First-principles data

Formula, Space group, Case, Theory, Result, experimental value
pyrite-type cobalt ditelluride, -, -, PBEsol, lattice constant a 6.204 Å; density 8.739 g/cm³; mean distance to the nearest neighbour 2.554 Å, "a = 6.318 Å (pyrite, synthesized under high pressure); CoTe2 (marcasite, Pnnm): density = 8 g/cm³ (from X-ray cell)"
InGaNAs, P3m1, +1% biaxial strain in the (0001) plane, PBEsol, lattice constant a 3.794 Å; lattice constant c 18.39 Å; density 5.941 g/cm³; mean distance to the nearest neighbour 2.204 Å; shortest distance from Ga to its first shell of neighbours 1.918 Å; longest distance from Ga to its first shell of neighbours 2.444 Å, -
NiCoFe, "P3m1, #156", under uniaxial strain of -3% in the [0001] direction, PBEsol, lattice constant a 2.478 Å; lattice constant c 5.914 Å; density 9.160 g/cm³; mean distance to the nearest neighbour 2.432 Å; shortest distance from Ni to its first shell of neighbours 2.429 Å; longest distance from Ni to its first shell of neighbours 2.478 Å, -
MoTiP, "Pmn21, #31", under biaxial strain of +1.2% in the (001) plane, PBEsol, lattice constant a 3.340 Å; lattice constant b 6.585 Å; lattice constant c 7.751 Å; density 6.811 g/cm³; mean distance to the nearest neighbour 2.445 Å; shortest distance from Ti to its first shell of neighbours 2.405 Å, -
ZrPtS4, P2/m, -, PBE+D3(BJ), lattice constant a 5.608 Å; lattice constant b 3.609 Å; lattice constant c 5.829 Å; density 5.843 g/cm³; mean distance to the nearest neighbour 2.451 Å; β of the conventional cell 92.90 °, -
AlCoSr3O6, "R-3c, #167", -, PBE+U, lattice constant a 9.596 Å; lattice constant c 10.50 Å, -
MoTiSi4, "F222, #22", -, PBE, lattice constant a 4.691 Å; lattice constant b 8.286 Å; lattice constant c 8.560 Å; density 5.114 g/cm³; mean distance to the nearest neighbour 2.517 Å; shortest distance from Ti to its first shell of neighbours 2.553 Å, -
AgAuNi4Sn4, Pm, +1.2% uniaxial strain along [010], LDA, lattice constant a 5.226 Å; lattice constant b 4.264 Å; lattice constant c 7.269 Å; density 10.40 g/cm³; mean distance to the nearest neighbour 2.542 Å; shortest distance from Ni to its first shell of neighbours 2.461 Å, -
AuCuSnBi, P3m1, -, PBE, lattice constant a 4.445 Å; lattice constant c 5.373 Å; density 10.62 g/cm³; mean distance to the nearest neighbour 2.738 Å; shortest distance from Cu to its first shell of neighbours 2.627 Å; longest distance from Cu to its first shell of neighbours 2.853 Å, -
VOF3, P21/c, -0.75% biaxial strain in the (010) plane, PBE+D3(BJ), lattice constant a 4.815 Å; lattice constant b 12.58 Å; lattice constant c 4.755 Å; density 2.984 g/cm³; mean distance to the nearest neighbour 1.713 Å; shortest distance from V to its first shell of neighbours 1.572 Å, "VOF3 (P21/c): a = 5.569, b = 5.007, c = 9.341 Å (single crystal, single-crystal X-ray diffraction, on the paper's own axes); unstrained VOF3 (phase not stated): density = 2.459 g/cm³ (293 K, pycnometry)"
FeCdSi2O6, "C2/c, #15", -, PBE+U, lattice constant a 10.05 Å; lattice constant b 9.290 Å; lattice constant c 5.429 Å; β of the conventional cell 108.7 °, -
Sn6S5Se, "Amm2, #38", -, rev-vdW-DF2, lattice constant a 12.40 Å; lattice constant b 4.114 Å; lattice constant c 11.57 Å; density 5.350 g/cm³; mean distance to the nearest neighbour 2.628 Å; shortest distance from Sn to its first shell of neighbours 2.604 Å, -